L12 TiRh₃
functional: optB86b-vdW
average volume per atom: 14.0 Å^3/atom
measured: volume 13.96 Å³/atom (diffraction)

BaSrTi2O6 (Fm-3m)
functional: PBE
average volume per atom: 12.6 Å^3/atom

orthorhombic FeSi₂
functional: PBEsol
average volume per atom: 12.2 Å^3/atom
measured: volume 12.54 Å³/atom (diffraction)

orthorhombic SmBiW₂O₉ (Pnma, No. 62)
functional: optB88-vdW
average volume per atom: 14.3 Å^3/atom
measured: volume 14.09 Å³/atom (293 K, diffraction)

rock-salt TaC (Fm-3m)
functional: BLYP
average volume per atom: 11.6 Å^3/atom
measured: volume 11.04 Å³/atom (diffraction)

SrAl2O4 (P21)
functional: r2SCAN0
average volume per atom: 13.5 Å^3/atom
measured: volume 13.71 Å³/atom (diffraction)

orthorhombic Na₃VB₆O₁₃ (P2₁2₁2₁, No. 19)
functional: r2SCAN+rVV10
average volume per atom: 10.3 Å^3/atom
measured: volume 10.77 Å³/atom (273 K, diffraction)

tetragonal Tl₂CdSnSe₄ (I4̄2m, No. 121)
functional: BLYP
average volume per atom: 33.4 Å^3/atom

tetragonal WSi2 (I4/mmm)
functional: HSE06+D3
average volume per atom: 12.9 Å^3/atom
measured: volume 13.48 Å³/atom (diffraction)

B2 ScRh
functional: rVV10
average volume per atom: 17.1 Å^3/atom
measured: volume 16.45 Å³/atom (diffraction)

Rh2S3 (Pbcn)
functional: PET-OMat (a learned potential that was trained on PBE), at its own relaxed structure and not DFT's
average volume per atom: 15.9 Å^3/atom
measured: volume 15.54 Å³/atom (diffraction)

monoclinic WAl₄ (Cm, No. 8)
functional: revTPSS
average volume per atom: 15.8 Å^3/atom